Computed values

Pb2K2Se3(100) slab [C2/c] | r2SCAN+rVV10 | surface energy γ: 0.3 J/m²
Al4SiO8 [C2/m] | r²SCAN | average volume per atom: 10 Å3/atom
SnAlV4 [P4/mmm] | r²SCAN | average volume per atom: 15 Å3/atom
Cu3Dy2CsS5 [Cmcm] | r2SCAN+rVV10 (remark: 4f moments left out) | magnetization M: 0.0 μB per atom
C6H4P4N2F8 [P-1] | G0W0 from r2SCAN | minimum vertical band gap from one-shot GW with spin-orbit coupling: 7.05 eV | calculated Eg,dir − Eg (G0W0+SOC): 0.06 eV
RhMnGe [Ima2] | r²SCAN | bulk modulus B0: 155 GPa
gamma-Ni2SiO4 | r²SCAN | bulk modulus B0: 227 GPa; vs experimental value: bulk modulus = 214 GPa (spinel (γ), 298 K, isothermal, K0' set to 4.0, X-ray diffraction)
Sr2NiRh [R3m] | r²SCAN | bulk modulus B0: 26 GPa
MoV3O6 [R3] | r2SCAN+U+rVV10 | shear modulus G: 60 GPa | elastic modulus (E): 166 GPa
Mn2ZrF8·6H2O [C2/c] | r2SCAN+U+rVV10 | bulk modulus B0: 49 GPa
VSmSb3 [Pbcm] | r²SCAN | average volume per atom: 25 Å3/atom
CuSr2O2Se(001) slab [P4/mmm] | r²SCAN (remark: may be polar) | surface energy γ: 1.7 J/m²
rhombohedral Al4C3 [R-3m] | r2SCAN+rVV10 | average volume per atom: 11 Å3/atom; vs experimental value: volume = 11.42 Å³/atom (diffraction)
FeGe2 [I4/mcm], (312) surface | r²SCAN | work function Φ: 4.4 eV
BiO2 [C2/c], (20-1) surface | r2SCAN+rVV10 | surface energy γ: 1.1 J/m²
Fe15O16 [P1] | r2SCAN+U | calculated electronic band gap: 1.0 eV
MnCuTeO6(110) slab [P42nm] | r²SCAN | surface energy γ: 0.9 J/m²
Ga2SiS [P-3m1] | r2SCAN+rVV10 | average volume per atom: 21 Å3/atom
Zr8FeRh3 [C222] | r²SCAN | bulk modulus B0: 122 GPa
AgAsSe [Pbcn] | HSE | calculated electronic band gap: 0.7 eV
In4Te3 [Pnnm] | HSE | calculated minimum vertical gap between the valence and conduction bands: 0.48 eV; vs experimental value: band gap = 0.48 eV (In4Se3 type, orthorhombic, direct)
fluorite-type SrCl2 | r2SCAN+rVV10 | bulk modulus B0: 40 GPa; vs experimental value: bulk modulus = 36.81 GPa (fluorite, single crystal, 298 K, adiabatic, Hill average from single-crystal elastic constants, Brillouin scattering)
CuPd6Te [C2/m] | r²SCAN | shear modulus G: 38 GPa | elastic modulus (E): 105 GPa
IrFe2 [I4/mmm] | r²SCAN | calculated electronic band gap: 0.0 eV
MgAgBi [F-43m] | r2SCAN+rVV10 | D_calc: 7.73 g/cm3 | decomposition energy ΔEd (compound minus competing phases): 43 meV per atom | cohesive energy per atom: 2.64 eV per atom | density of states at the Fermi energy: 0.17 per eV per atom
LiGeBO4 [I-4] | r²SCAN | E_f: -2.3 eV per atom
NiIr2Se4 [C2/m] | r²SCAN | average volume per atom: 19 Å3/atom
ZnSr3Sb2O9 [P-3m1] | r²SCAN | shear modulus G: 79 GPa | elastic modulus (E): 201 GPa
Ca3SbN(110) slab [Pm-3m] | r²SCAN | surface energy γ: 1.0 J/m²
RbInMo2O8 [P-3m1] | G0W0 from r2SCAN, before the exciton | calculated G0W0 band gap without excitonic effects: 6.94 eV
ScBC [Cmcm] | r²SCAN | E_f: -0.6 eV per atom
LiNb2O5 [Cmcm] | r²SCAN | E_f: -2.8 eV per atom